First-principles data

Cd4Hg2Se2TeS3 (C2), at 4 GPa | PET-MAD-S 1.6 (machine-learned potential) (remark: without LO-TO splitting) | ω_max(Γ): 297 cm^-1
beta-N₄Si₃ (P6₃/m, No. 176), shear strain of +2.25% between the [0001] and [11-20] directions | DFT-HSE06 (remark: without LO-TO splitting) | ω_max(Γ): 1078 cm^-1; vs experiment: unstrained N4Si3 (P63/m): highest zone-centre phonon 1047 cm⁻¹ (Raman)
CaCu₂Pb₂Sc (P-3m1, No. 164), under biaxial strain of +0.5% in the (0001) plane | DFT-HSE06 (remark: without LO-TO splitting) | ω_max(Γ): 211 cm^-1
CdMgS₃Sn (P3m1, No. 156) | r2SCAN+D3(BJ) (remark: without LO-TO splitting) | ω_max(Γ): 303 cm^-1
PdPtTa₂ (Cmmm, No. 65), under biaxial strain of +1% in the (001) plane | DFT-r2SCAN (remark: without LO-TO splitting) | ω_max(Γ): 192 cm^-1
GaInSe₂Te (Cm, No. 8), under biaxial strain of -1.5% in the (001) plane | rVV10 (remark: without LO-TO splitting) | ω_max(Γ): 273 cm^-1
CaMgYZn (P4mm, No. 99) | PET-OMat-S (machine-learned potential) (remark: doubtful: it relaxed to a cell whose proportions differ from the given one's by over 8%; without LO-TO splitting) | ω_max(Γ): 204 cm^-1
Mg₂Sn₂Sr (I4/mmm, No. 139), uniaxial [110] strain of +1.2% | DFT-PBEsol (remark: without LO-TO splitting) | ω_max(Γ): 246 cm^-1